cubic perovskite BaTiO3: theory against experiment

C12. In the lab it is 140 GPa (cubic). Calculations give 118.8 GPa with LDA, 113.7 GPa with r²SCAN, 101 GPa with BEEF-vdW, 106 GPa with rVV10, 111 GPa with MS2, 95.8 GPa with RPBE, 103.4 GPa with PET-MAD-S 1.6+D3(BJ) (machine-learned potential), 103.9 GPa with PW91, 106.6 GPa with SevenNet-l3i5 (machine-learned potential), 118 GPa with HSE, 103.2 GPa with SevenNet-0 (machine-learned potential), 120 GPa with PBE0, 103 GPa with GGA-PBE and 105 GPa with PBE+D3.

Lattice constant a. Measurements give 4.009 Å (cubic, phase above 120 C), 4.012 Å (cubic perovskite, cubic phase, stable above 393 K), 4.009 Å (cubic perovskite, above the Curie point) and 4 Å (cubic perovskite). Calculations give 3.967 Å with r2SCAN0, 4.034 Å with rVV10, 3.977 Å with PBE0, 4.055 Å with RPBE, 3.978 Å with GGA-PBEsol, 3.992 Å with PBE+D3, 3.946 Å with LDA, 3.982 Å with r2SCAN+D3, 3.993 Å with optB86b-vdW, 4.006 Å with optB88-vdW, 4.027 Å with GGA-PBE, 3.994 Å with r²SCAN, 4.045 Å with revPBE and 3.977 Å with HSE.

Volume. Experiment gives 13.61 Å³/atom (diffraction), 12.86 Å³/atom (diffraction) and 12.86 Å³/atom (diffraction). Calculations give 13.24 Å³/atom with revPBE, 13.3 Å³/atom with PW91+U, 12.66 Å³/atom with r2SCAN+D3(BJ)-ATM, 12.57 Å³/atom with OFR2, 12.63 Å³/atom with r2SCAN+rVV10, 12.77 Å³/atom with r²SCAN, 12.58 Å³/atom with PBE0, 13.08 Å³/atom with GGA-PBE, 13.1 Å³/atom with MACE-MPA-0 (machine-learned potential), 12.59 Å³/atom with GGA-PBEsol, 12.66 Å³/atom with r2SCAN+U+rVV10, 12.58 Å³/atom with HSE, 12.62 Å³/atom with WC and 12.45 Å³/atom with HISS.